Formula & Symmetry & Theory & Incompressibility [GPa] & experiment \\
\hline
Mo$_7$(PO$_4$)$_6$ & P-1, No. 2 & r2SCAN+U & 127 & - \\
LiAg3O4 & P21/c & r²SCAN & 73 & - \\
YCuWO6 & Pna21 & r2SCAN+U & 169 & - \\
YCu & Pm-3m & r²SCAN & 75 & bulk modulus = 70.1 GPa (single crystal, from measured single-crystal elastic constants) \\
CaMgCd2Te4 & I-4 & r²SCAN & 36 & - \\
BaPtAu2Ga4 & P4/mmm & GGA-PBEsol & 86 & - \\
SrHf$_2$N$_3$ & C2/m, No. 12 & r²SCAN & 194 & - \\
Sc3TiTa4C8 & C2/m & r²SCAN & 263 & - \\
Hf$_4$PbO$_2$ & P6$_3$/mmc, No. 194 & r²SCAN & 149 & - \\
Mg$_9$V$_2$O$_{12}$ & C2/m, No. 12 & r2SCAN+U & 163 & - \\
HgCd6Te7 & R3 & r2SCAN+rVV10 & 43 & - \\
BiCoO3 & R3c & r²SCAN & 140 & - \\
Mo$_2$Zn$_3$Ge & P4$_1$32, No. 213 & r²SCAN & 175 & - \\
Sc$_3$Hf$_4$NbN$_8$ & P4/mmm, No. 123 & DFT-LDA & 283 & - \\
Cd2SiO4 & Fddd & r²SCAN & 130 & bulk modulus = 119.2 GPa (single crystal, 298 K, single-crystal X-ray diffraction in a diamond-anvil cell to 9.51 GPa) \\
ThFe$_2$P$_2$ & Pnma, No. 62 & r2SCAN+rVV10 & 190 & - \\